BaCu2O2 [I41/amd, tetragonal] by DFT-PBEsol => atomic volume 16 Å³ per atom [measured: volume 16.48 Å³/atom (diffraction)]